DFT results

SiGe (P1) (at 5 GPa) was studied in Tersoff (force field) (remark: doubtful: it relaxed to a cell whose proportions differ from the given one's by over 8%; without LO-TO splitting), where its highest Γ-point phonon frequency equals 573 cm-1. Measurements on Si0.5Ge0.5 (diamond-type random alloy, Fd-3m) find a highest zone-centre phonon of 490 cm⁻¹ (film, 300 K, Raman scattering).